First-principles data

La2ScTiO6 (P4/mmm), at 8 GPa | LAK (remark: doubtful) | largest local magnetic moment (spin contribution) 0.399 μ_B
Na6Mn2O7 (Pc) | PBE+U | largest local magnetic moment (spin contribution) 3.640 μ_B
Ag4Cr3AlO8 (C2/m, #12) | PBE+U | largest local magnetic moment (spin contribution) 2.950 μ_B
Gd3Ru2IrGa8 (Immm, #71) | PBE+U | largest local magnetic moment (spin contribution) 6.940 μ_B
monoclinic cobalt metagermanate, FM ordering | GGA-PBEsol | largest local magnetic moment (spin contribution) 2.549 μ_B [observed: CoGeO3 (C2/c): ordered moment = 2.86 μB (single crystal, for Co, 3 K, single-crystal neutron diffraction)]
ordered MnS0.8Se0.2 (R3m, #160) | LAK | largest local magnetic moment (spin contribution) 4.469 μ_B
CdMnS2 (R3m, #160) | GGA-PBEsol (remark: not the ground state) | largest local magnetic moment (spin contribution) 4.584 μ_B
La2CoTiO6 (P4/mmm, #123) | AM05 (remark: doubtful) | largest local magnetic moment (spin contribution) 0.510 μ_B [observed: La2CoTiO6 (P21/c): ordered moment = 2.88 μB (for Co, 1.5 K, neutron powder diffraction)]
Mg4Rh6Co3Pd (P63/mmc) | GGA-PBE | largest local magnetic moment (spin contribution) 1.690 μ_B
MgFeO3 (R-3) | HSEsol | largest local magnetic moment (spin contribution) 2.044 μ_B
ZnMn2Te3 (P-3m1, #164) | HSEsol | largest local magnetic moment (spin contribution) 4.429 μ_B
Mn (elemental manganese) (Im-3m, #229) | r²SCAN (remark: not the ground state) | largest local magnetic moment (spin contribution) 1.122 μ_B [observed: Mn (α-Mn, I-43m): ordered moment = 1.9 μB (for Mn, first of four inequivalent moments)]
cubic CuRh2O4 | r²SCAN | largest local magnetic moment (spin contribution) 0.357 μ_B [observed: CuRh2O4 (tetragonally distorted spinel, I41/amd): ordered moment = 0.56 μB (powder, for Cu, 4 K, neutron scattering)]
Cu2FeSnSe4 (I-42m), +1.5% biaxial strain in the (001) plane | HSE03 | largest local magnetic moment (spin contribution) 3.349 μ_B
Sr2LaCr3O8 (P4/mmm) | r²SCAN | largest local magnetic moment (spin contribution) 2.700 μ_B
CdCl2-type cobaltous chloride (R-3m, #166), uniaxial [11-20] strain of -1.6% | PBE+rVV10L | largest local magnetic moment (spin contribution) 2.520 μ_B [observed: unstrained CoCl2 (rhombohedral, R-3m): ordered moment = 3.1 μB (for Co, neutron diffraction)]